| Compound | Symmetry | Case | Functional | Remark | Result | expt. |
|---|---|---|---|---|---|---|
| Zr4N4SO | Cm | - | SevenNet-0+D3(BJ) (machine-learned potential) | - | enthalpy of formation -1.80 eV atom⁻¹ | - |
| Pb3ZrTi2O9 | P4/mmm | - | MACE-MPA-0 (machine-learned potential) | without LO-TO splitting | highest-frequency Γ mode without LO–TO splitting 767 cm-1 | - |
| Hf3Ti2N5 | R-3m | -2.4% biaxial strain in the (0001) plane | MACE-MPA-0 (machine-learned potential) | - | strain energy Es 18.70 meV per atom; mean in-plane stress σ∥ (positive = tensile) -11.72 GPa | - |
| Sc4AlN5 | R-3m | +2.4% biaxial strain in the (0001) plane | r²SCAN | - | theoretical energy gap 0.46 eV | - |
| CaPbTi2O6 | P4mm | +2.4% uniaxial strain along [110] | GGA-PBEsol | - | lattice parameter a 3.893 angstrom; c 7.971 angstrom; density 6.036 g cm⁻³; average distance from each atom to its closest neighbor 2.006 angstrom; shortest bond length from Pb to its first coordination sphere 2.571 angstrom; longest Pb–neighbour distance in the first coordination sphere 2.809 angstrom | - |
| Sr5Bi3 | P6_3/mcm | +1.5% uniaxial strain along [11-20] | GGA-PBEsol | - | volume 37.6 Å³ per atom | - |
| Ba2ZrSnO6 | P4/mmm | +2.4% biaxial strain in the (110) plane | GGA-PBEsol | - | lattice parameter a 5.891 angstrom; c 4.273 angstrom; density 6.507 g cm⁻³; average distance from each atom to its closest neighbor 2.256 angstrom; shortest bond length from Ba to its first coordination sphere 2.945 angstrom; longest Ba–neighbour distance in the first coordination sphere 3.010 angstrom | - |
| Pb3Se2Te | P-3m1 | -0.75% biaxial strain in the (0001) plane | MACE-MPA-0 (machine-learned potential) | - | strain energy Es 0.651 meV per atom; mean in-plane stress σ∥ (positive = tensile) -0.438 GPa | - |
| PbSn2Se3 | P-3m1 | -4.5% uniaxial strain along [0001] | GGA-PBEsol | - | theoretical energy gap 0.00 eV | - |
| RbYSn2O6 | I-42m | - | MACE-MPA-0 (machine-learned potential) | - | lowest ω_opt(Γ) (< 0 if imaginary) -166.9 cm-1 | - |
| HfNiSi4 | Amm2 | at 4 GPa | PET-OMAD-S (machine-learned potential) | - | volume 13.6 Å³ per atom | - |
| Ge3N4 | I-43d | - | HSE06@PBE | - | theoretical min. direct gap 3.389 eV | - |
| HfZr2SnO8 | Amm2 | -1% biaxial strain in the (010) plane | CHGNet 0.3.0 (machine-learned potential) | - | volume 11.6 Å³ per atom | - |
| CaGa2 | P6_3/mmc | +2% biaxial strain in the (0001) plane | r²SCAN | without LO-TO splitting | highest-frequency Γ mode without LO–TO splitting 237 cm-1 | - |
| ordered W0.5Mo0.5Se1.75Te0.25 | Pm | -0.75% biaxial strain in the (100) plane | rev-vdW-DF2 | - | volume 21.0 Å³ per atom | - |
| rock-salt cadmium(II) telluride | - | - | GGA-PBEsol | doubtful | volume 26.8 Å³ per atom | CdTe (F-43m): volume 34.01 Å³/atom (diffraction) |